{"formula": "TlCdI3", "sg": "Pnma", "xc": "r2SCAN+rVV10", "enthalpy of formation [eV atom⁻¹]": -0.72}
{"formula": "BaTi3S6", "sg": "P-31m, No. 162", "xc": "GGA-PBE", "enthalpy of formation [eV atom⁻¹]": -1.58}
{"formula": "MgCuAl2", "sg": "Cmcm", "xc": "r²SCAN", "enthalpy of formation [eV atom⁻¹]": -0.20, "measured": "formation enthalpy -63.3 kJ/mol, or -0.164 eV per atom"}
{"formula": "La2LuScO6", "sg": "R3, No. 146", "xc": "r²SCAN", "enthalpy of formation [eV atom⁻¹]": -3.78}
{"formula": "BaRu2B2", "sg": "Fddd, No. 70", "xc": "r²SCAN", "enthalpy of formation [eV atom⁻¹]": -0.25}
{"formula": "Li2ThN2", "sg": "P-3m1", "xc": "r²SCAN", "enthalpy of formation [eV atom⁻¹]": -1.21}
{"formula": "NaCl-type ThN", "xc": "r²SCAN", "enthalpy of formation [eV atom⁻¹]": -1.73, "measured": "formation enthalpy -379 kJ/mol (298.15 K, derived from the decomposition pressure of Th3N4)"}
{"formula": "Cs2PbBr6", "sg": "P21/c, No. 14", "xc": "r2SCAN+rVV10", "enthalpy of formation [eV atom⁻¹]": -1.29}